Simulation summary

PBEsol run on Sr₂FeIr₄Ge₃ (P4̄m2) finished: volume per atom = 18.2 Å³/atom
HSE06 run on Ba₂CaSb₂ (P3̄m1) finished: volume per atom = 41.1 Å³/atom
PBEsol run on high tridymite (SiO₂) finished: volume per atom = 17.4 Å³/atom [experiment: volume 15.23 Å³/atom (diffraction)]
r2SCAN run on AuSn₂Bi (P4/mmm) finished: volume per atom = 25.6 Å³/atom
r2SCAN run on In₂SnC (P6₃/mmc) finished: volume per atom = 19.9 Å³/atom
optB86b-vdW run on MgPt₄PdSb (P4/mmm) finished: volume per atom = 17.0 Å³/atom
MACE-MPA-0 (machine-learned potential) run on Ni₄P₂O₉ (Pnma) finished: volume per atom = 11.8 Å³/atom
rVV10 run on C₇H₇IN₂O (P1̄) finished: volume per atom = 11.4 Å³/atom